First-principles data

| Compound | Space group | Theory | Result | measured |
|---|---|---|---|---|
| cubic quadruple perovskite CaMn₇O₁₂ | - | DFT-r2SCAN | volume 10.0 Å³ per atom | CaMn7O12 (R-3): volume = 9.98 Å³/atom (diffraction) |
| RbNa2In(PO4)2 | P-3 | DFT-HSE06 | calculated least direct gap 6.01 eV | - |
| monoclinic copper magnesium manganese oxide Cu₂MgMn₂O₆ | C2/m | r2SCAN+U | energy of formation -1.74 eV per atom | - |
| Ti29S30 | Cm | DFT-PBEsol | volume 14.4 Å³ per atom | - |
| tetragonal intermetallic La₂ScRh₄Al | I4/mmm | DFT-r2SCAN | density 8.56 g/cm³; energy above competing phases 232 meV/atom; cohesive energy 5.41 eV/atom; states at Fermi level 0.54 per eV per atom | - |
| tetragonal ordered Mg₀.₅Cd₀.₅Te(001) surface | I-42d | r2SCAN+rVV10 | surface energy 0.54 J/m² | - |
| monoclinic KCu₃Ni₃Sc(P₂O₇)₄ | P2 | r2SCAN+U | energy of formation -2.22 eV per atom | - |
| tetragonal Sr₃Zn₂Ga₂As₂O₅ | I4/mmm | DFT-r2SCAN | volume 15.4 Å³ per atom | - |
| orthorhombic gallium aluminum nitride Ga₂AlN₃ | Imm2 | DFT-r2SCAN | electronic permittivity by r2SCAN 5.00 | - |
| Fe7Co4Ga | P-1 | DFT-r2SCAN | bulk modulus 183 GPa | - |
| NiAs-type MgTe | P63/mmc | r2SCAN+rVV10 | density 4.84 g/cm³; cohesive energy 3.15 eV/atom | MgTe (phase not stated): cohesive energy = 132 kcal/mol (four-coordinate structure); MgTe (wurtzite, P63mc): density = 3.85 g/cm³ |
| orthorhombic intermetallic TbMg₂Ni | Cmcm | DFT-r2SCAN | bulk modulus 61 GPa | - |